DFT results

| Crystal | Space group | System | experiment | Method | Result |
|---|---|---|---|---|---|
| Pb2Ti6O | P-3m1 | - | - | HSE06 | density of states within about 0.4 eV of the Fermi level 0.619 states/eV per atom |
| PtSn4-type Sn4Ir | - | - | Sn4Ir (I41/acd): volume 22.66 Å³/atom (diffraction) | r²SCAN | volume 23.2 Å³ per atom |
| BiIn3Ag2 | Fmm2 | (110) facet, slab thickness = 4.9 Å | - | SevenNet-l3i5 (machine-learned potential) | surface energy 0.41 J/m² |
| Ge3Bi2S6 | Cm | Cl dopant on a S site (Cl_S) (site 3 of 6), 1/18 substitution | - | r²SCAN+rVV10 | density of states within about 0.4 eV of the Fermi level 0.187 states/eV per atom |